Computed values

Compound; Space group; Case; Method; Remark; Result; expt.
KSePS; Cc; cell parameters taken from KSeAsS; evGW0@r2SCAN; -; computed band gap 3.29 eV; -
HfSi₅C₆; R3; +3% equibiaxial strain in (0001); GW (G₀W₀@PBE); -; computed band gap 1.94 eV; -
YCoGe; P4/nmm; -; DFT-r2SCAN; -; volume per atom 18.0 A^3/atom; -
Nb₄Rh₄Ga₂BiSb; I4̄; -; DFT-HSE06; without LO-TO splitting; top zone-centre optical mode 252 cm-1; -
V3PtN; Pm-3m; -; BEEF-vdW; -; computed band gap 0.00 eV; -
Zn5SSe2Te2; I4mm; -; SCAN; -; computed band gap 0.00 eV; -
KNaCu₂Se₂; P3̄m1; -3% equibiaxial strain in (0001); DFT-HSE06; without LO-TO splitting; top zone-centre optical mode 237 cm-1; -
CuRh3; I4/mmm; on the lattice of IrRh3; DFT-r2SCAN; -; "electronic DOS in a window of about ±0.2 eV centered on the Fermi energy 1.190 states/eV per atom; mean Fermi speed 3.161 10⁵ m/s; intraband plasma frequency ω_p (isotropic average) 5.558 eV; Drude plasma frequency for light polarized in the basal plane 6.318 eV; intraband plasma frequency ω_p (E ∥ c) 3.582 eV; direction-averaged ρλ 6.626 10⁻¹⁶ Ω m²"; -
Zn₂Be₃Te₅; I4̄m2; -; DFT-PBEsol; -; computed minimum vertical band gap 1.779 eV; -
Ag₃SiF₇; Cm; +4.5% equibiaxial strain in (100); HSE06+BSE; -; "exciton binding energy (lowest direct state) 1.524 eV; first bright exciton energy E_X 2.158 eV"; -
Ca2AlTaO6; Fm-3m; -; DFT-PBEsol; -; "isotropic shear modulus μ (Hill approximation) 109.5 GPa; isotropic Young's modulus in the Voigt–Reuss–Hill (VRH) scheme 275.1 GPa; elastic stiffness constant C11 346.9 GPa; elastic stiffness constant C12 108.3 GPa; elastic stiffness constant C44 103.5 GPa; maximum phonon frequency at Γ (simulation cell) 910.3 cm-1"; -
NaMoCl₆; R3̄; +2% [0001] uniaxial strain; sX-LDA; -; magnetic moment per atom 0.12 μB/atom; -
PrIrPt; Imma; -; DFT-PBEsol; -; volume per atom 18.1 A^3/atom; -
NaYSSe; R3m; -; DFT (LDA); -; computed band gap 1.72 eV; -
SnGe₂N₄; Imma; +0.5% equibiaxial strain in (010); DFT-r2SCAN; -; "lattice constant a 6.032 Å; b lattice parameter 6.030 Å; cell length c 8.533 Å; density ρ 6.848 g/cm3; mean NN distance 1.964 Å; minimum first-shell distance around N 1.891 Å"; -
BaZn₃Al₄; P4/mmm; -; PET-MAD-S 1.6 (machine-learned potential); without LO-TO splitting; top zone-centre optical mode 280 cm-1; -
AgY₂; P4/mmm; -; revTPSS; -; electronic DOS in a window of about ±0.2 eV centered on the Fermi energy 1.088 states/eV per atom; -
BaEuRu2Ir2Ge4; C222; -; HISS; -; volume per atom 19.5 A^3/atom; -
Hf2B3C; Imm2; -; r2SCAN-L; -; ΔE_f -0.63 eV/atom; -
MgAu₂F₈; C2/m; -; HSE06+D3(BJ); doubtful; m_h* (harmonic average over directions) 3.722 m0; -
RbBeSb; P6̄m2; -; DFT-PBEsol; -; ΔE_f -0.20 eV/atom; -
CaPdO₃; Cmcm; -; DFT-r2SCAN; -; K_0 162 GPa; -
Mg₄GeSe₅; I4/m; -; HSEsol; -; m_e* 0.15 m0; -
Ti₅VNiPd; Pmm2; +1.5% equibiaxial strain in (100); DFT-PBEsol; -; "electronic DOS in a window of about ±0.2 eV centered on the Fermi energy 1.138 states/eV per atom; energy relative to the unstrained structure 5.745 meV atom⁻¹; mean in-plane stress σ_∥ (positive = tensile) 4.089 GPa"; -
Zr₃TiBi₂As₂; P3m1; cell parameters taken from Zr₃TiBi₂P₂; DFT-r2SCAN; -; lowest optical phonon frequency at Γ (imaginary shown as negative) 75.24 cm-1; -
Ca₅B₃O₉F; Cm; pressurized to 6 GPa; CHGNet 0.3.0 (machine-learned potential); -; volume per atom 12.1 A^3/atom; Ca5B3O9F (Cm) at ambient pressure: volume = 12.59 Å³/atom (diffraction)
K₂PtS₂; Cmc2₁; -; DD-r2SCANH; -; computed band gap 2.97 eV; -
TaIrGe; F-43m; +2.4% biaxial strain in the (110) plane, other dimensions held; DD-PBE0; -; computed band gap 1.17 eV; unstrained TaIrGe (cubic half-Heusler (LiAlSi-type), F-43m): band gap = 1.64 eV (ceramic, 300 K, UV-vis diffuse reflectance)
CdSiN₂; I4̄m2; -; DFT-HSE06; doubtful; computed band gap 0.76 eV; -
ZrAuCu₄; F4̄3m; +1.6% equibiaxial strain in (111); DFT-PBEsol; without LO-TO splitting; top zone-centre optical mode 326 cm-1; -
Hg4RhNi; I4/mmm; -; PBEsol+DMFT; -; "largest paramagnetic-state d-shell local moment at long times 0.109 Bohr magnetons; max. instantaneous d moment 1.047 Bohr magnetons; effective mass enhancement 1.267"; -
NaAuAl2Se4; I-4; -; PBEsol+D4; -; "m_h* (harmonic average over directions) 1.298 m0; maximum phonon frequency at Γ (simulation cell) 365.3 cm-1"; -